First-principles data

AgAlCOCl4 (space group P-1, #2); LDA; atomic volume: 22.1 A^3/atom
zinc zirconium oxide (Zn2ZrO4) (space group C2/m, #12); PBEsol; bulk modulus K: 112 GPa
Ag2ZnGeS2Te2 (space group Fmm2, #42); PBEsol; lowest ω_opt(Γ) (< 0 if imaginary): 24.06 cm⁻¹
Ca3MgCdAl (space group I4/mmm); PBEsol; longitudinal acoustic velocity (polycrystalline average): 4.592 km s⁻¹; transverse wave speed cT in a polycrystalline solid: 2.675 km s⁻¹; Debye temperature (elastic): 294.6 K
KAg2PSe4 (space group I-42m), on the lattice of KAg2PS4; PET-OMat-S+D3(BJ) (machine-learned potential); lowest ω_opt(Γ) (< 0 if imaginary): -39.67 cm⁻¹
In5PAs2Sb2 (space group C2/m, #12); PBEsol; density of electronic states g(E) within roughly 0.2 eV on either side of the Fermi level: 0.495 states/eV per atom
B3Al4P3As4 (space group R3m); r2SCAN+rVV10; hole eff. mass (directional harmonic avg.): 0.312 mₑ
NiAgSn8 intermetallic (space group C222, #21); MACE-MPA-0 (machine-learned potential); Hill-averaged shear modulus GH: 11.22 GPa; VRH-averaged elastic modulus E: 31.29 GPa; Poisson's ratio (Hill): 0.395; longitudinal acoustic velocity (polycrystalline average): 2.938 km s⁻¹; transverse wave speed cT in a polycrystalline solid: 1.226 km s⁻¹; Debye temperature (elastic): 141.5 K
Ga2AsSb (space group Cm, #8), -1.5% [100] uniaxial strain; r2SCAN; computed Eg: 0.50 eV [experimental value: unstrained GaAs0.5Sb0.5 (alloy, F-43m): band gap = 0.81 eV]
TaTiCo4Al4 intermetallic (space group Cmmm, #65); PBEsol; atomic volume: 13.1 A^3/atom
Ir3Cu intermetallic (space group P4/mmm, #123); HISS; lowest ω_opt(Γ) (< 0 if imaginary): 117.5 cm⁻¹
sodium mercury gallium telluride (NaHg2GaTe4) (space group I-42m, #121); MACE-MPA-0 (machine-learned potential); Hill-averaged shear modulus GH: 8.85 GPa; VRH-averaged elastic modulus E: 23.97 GPa; c11: 40.65 GPa; c12: 24.27 GPa; c13: 23.44 GPa; c33: 28.90 GPa
Al4P2AsSb (space group R3m, #160), (0001) in-plane biaxial strain of +3%; PET-OMAD-S (machine-learned potential); lattice thermal conductivity at 300 K, averaged over x, y and z: 20.80 W/mK; in-plane (⊥ c) lattice thermal conductivity at 300 K: 26.59 W/mK; Tr(κL)/3 at 300 K with zero isotopic mass variance: 20.92 W/mK
beryllium cadmium sulfide (BeCd3S4) (space group P-43m, #215), (001) in-plane biaxial strain of +0.5%; PBEsol (remark: without LO-TO splitting); maximum zone-center phonon frequency (no LO-TO splitting): 473 cm⁻¹
scandium silver zirconium sulfide (ScAgZrS4) (space group Imma, #74); PET-OMAD-S (machine-learned potential); lowest ω_opt(Γ) (< 0 if imaginary): 65.50 cm⁻¹; lattice thermal conductivity at 300 K, averaged over x, y and z: 2.443 W/mK; Tr(κL)/3 at 300 K with zero isotopic mass variance: 2.452 W/mK
Sn2HfGeN4 (space group Cm), +1% uniaxial strain along [010]; PBEsol; strain energy: 0.793 meV per atom; uniaxial stress (tension positive): 1.669 GPa
Ir2MnGa intermetallic (space group P4/mmm, #123), at the lattice parameters of Ir2ZnGa; HSE06; lowest ω_opt(Γ) (< 0 if imaginary): 118.5 cm⁻¹
COS (space group R3m), at 3 GPa; MACE-MPA-0+D3(BJ) (machine-learned potential) (remark: without LO-TO splitting); maximum zone-center phonon frequency (no LO-TO splitting): 2007 cm⁻¹ [experimental value: COS (R3m): highest zone-centre phonon = 2004 cm⁻¹ (film, 65 K, infrared transmission at normal incidence)]
SrAl2C2 (space group P-3m1), +1.6% biaxial strain in the (0001) plane; PBEsol; atomic volume: 14.3 A^3/atom
Ni2AuCd intermetallic (space group P4/mmm, #123), -0.5% [100] uniaxial strain; r2SCAN; density of electronic states g(E) within roughly 0.2 eV on either side of the Fermi level: 1.012 states/eV per atom; mean Fermi velocity ⟨vF⟩: 2.850 10⁵ m/s; strain energy: 0.164 meV per atom; uniaxial stress (tension positive): -0.366 GPa
phi-AgIn2 (space group I4/mcm, #140); PET-MAD-S 1.6 (machine-learned potential) (remark: without LO-TO splitting); maximum zone-center phonon frequency (no LO-TO splitting): 169 cm⁻¹
iron aluminum silicide (FeAl2Si) (space group P63/mmc, #194); PBEsol; density of electronic states g(E) within roughly 0.2 eV on either side of the Fermi level: 0.360 states/eV per atom
K2NaLiTeSe (space group I212121, #24); r2SCAN; computed smallest direct gap: 2.852 eV
NaLi3B2F10 (space group C2/m, #12), (001) in-plane biaxial strain of +1%; evGW0@r2SCAN; computed Eg: 12.59 eV
Mg5S4Se (space group I4/mmm, #139); PBEsol (remark: without LO-TO splitting); maximum zone-center phonon frequency (no LO-TO splitting): 347 cm⁻¹
TlSeO3F (space group P21/m, #11); PBE0; computed Eg: 3.33 eV
ScAg3As2O8 (space group C2/m, #12), +2% [010] uniaxial strain; r2SCAN; one-third of the trace of the high-frequency dielectric tensor: 4.073; orientationally averaged refractive index in the long-wavelength limit: 2.018
copper tin sulfide (CuSnS3) (space group R-3, #148); r2SCAN+SOC; density of electronic states g(E) within roughly 0.2 eV on either side of the Fermi level: 0.648 states/eV per atom
silicon-III; r2SCAN; atomic volume: 18.3 A^3/atom [experimental value: volume = 18.26 Å³/atom (diffraction)]
lead metastannate (space group R-3, #148); MACE-MPA-0 (machine-learned potential) (remark: doubtful: it relaxed to a cell whose proportions differ from the given one's by over 8%); atomic volume: 19.4 A^3/atom [experimental value: PbSnO3 (Fd-3m): volume = 15.39 Å³/atom (diffraction)]
CaRhNiSi2 (space group I-4m2); HSEsol; atomic volume: 15.4 A^3/atom
Cd2SnO4 (space group Pbam), -1.2% biaxial strain in the (100) plane; DD-r2SCANH; computed Eg: 2.93 eV